Calculated properties

At the HSE level, Cu2GaAlSe4 in I-4 (+1.8% shear strain between [110] and [001]) shows a theoretical smallest direct gap of 1.775 eV, an energy relative to the unstrained cell of 0.935 meV/atom and a shear stress of 0.755 GPa.

In experiments on unstrained BaFBr (P4/nmm), the band gap is 8.3 eV (excitation spectrum threshold). According to HSE, BaFBr in P4/nmm (with the lattice vectors of SrFBr) has a theoretical smallest direct gap of 5.636 eV.

According to HISS+SOC, K$_{2}$PbSTe in P2$_{1}$/m (applied [100]–[010] shear of +3.6%) has a theoretical smallest direct gap of 1.769 eV.

Measurements on In0.5Al0.5N (alloy, wurtzite, P63mc) find an optical gap of 2.56 eV (film, sputtered on sapphire, degenerate n-type 10^20-10^21 cm-3, Burstein-Moss shifted). At the HSE level, ordered In$_{0.5}$Al$_{0.5}$N in I$\bar{4}$2d shows a theoretical smallest direct gap of 2.550 eV.

According to HISS, GaAlAsSb in P3m1 has a theoretical smallest direct gap of 0.633 eV.

At the M06-SX level, Ag5InF8 in C2/m shows a theoretical smallest direct gap of 2.502 eV.

At the HSEsol level, GaBNP in Pmc21 (-2.4% uniaxial strain along [100]) shows a theoretical smallest direct gap of 1.378 eV.

According to HSE, Ga3AlPAs3 in Pmm2 has a theoretical smallest direct gap of 1.899 eV.